Simulation summary

compound & space group & case & functional & remark & result & measured \\
\hline
CuPtF$_6$ & P-1 & - & HISS & - & average electron effective mass 2.45 m0 & - \\
ZnCdNbN$_3$ & Cm & - & r²SCAN & - & density 6.189 g/cm3; average nearest-neighbour interatomic distance 1.996 angstrom; a 5.926 angstrom; lattice parameter b 10.14 angstrom; c-axis lattice parameter 11.17 angstrom; ∠(a, c) of the conventional cell 90.38 deg & - \\
Na$_2$AlScTe$_4$ & P2/m & - & r²SCAN & - & calculated band gap E$_g$ 0.26 eV & - \\
Sc$_2$Ti$_2$Ir$_3$ & R-3m & +1.5% uniaxial deformation along [1-100] & PBEsol+DMFT & - & long-time d-shell moment in the paramagnet (maximum over sites) 0.069 μ_B; highest instantaneous on-site magnetic moment of the d electrons 1.556 μ_B; m*/m$_{band}$ 1.055 & - \\
C14H22CuN4 & P-1 & at 0.5 GPa & r²SCAN+D3(BJ)-ATM & doubtful: the cell isn't fully relaxed & net magnetization 0.02 μB/atom & - \\
C4H20B4Cl2N2O6 & P-1 & - & HSE06+D3 & - & V/N 9.4 Å^3/atom & - \\
KrF$_3$ & P2$_1$/c & - & G0W0+BSE & - & lowest direct exciton binding energy 3.815 eV; lowest bright exciton energy 4.872 eV & - \\
CaPt4Ag & F-43m & - & PBEsol+U & - & V/N 17.4 Å^3/atom & - \\
ScIn$_2$SiO$_2$ & C2/c & external pressure of 1 GPa & r²SCAN & - & V/N 17.6 Å^3/atom & - \\
MnIrPt$_6$ & I4/mmm & - & PBEsol+DMFT & - & long-time d-shell moment in the paramagnet (maximum over sites) 4.272 μ_B; highest instantaneous on-site magnetic moment of the d electrons 4.345 μ_B & - \\
Ba$_2$PrRuO$_6$ & P4/mmm & P4/mmm chemical order, 67% hetero-pairs & HSE12s & - & maximum spin magnetic moment on a single atom 1.616 μ_B & Ba2PrRuO6 (P21/c): ordered moment = 2.2 μB (powder, for Pr, 7 K, neutron diffraction) \\
Hf3MoN3 & R3m & - & PBEsol & - & density of states N(E) averaged over approximately E$_F$ ± 0.2 eV 0.742 states/eV per atom & - \\
TaHf$_6$ & I4/mmm & - & HISS & doubtful & density of states N(E) averaged over approximately E$_F$ ± 0.2 eV 0.984 states/eV per atom & - \\
Ta$_2$AgO$_6$ & P-1 & - & PET-OMat-S (machine-learned potential) & without LO-TO splitting & top zone-centre optical mode 807 1/cm & - \\
LaYSn2Sb2O12 & P31m & - & TM & - & average electron effective mass 0.48 m0 & - \\
Mn$_2$NiZnC & P4/mmm & - & vdW-DF2 & - & E$_f$ -0.01 eV atom⁻¹ & - \\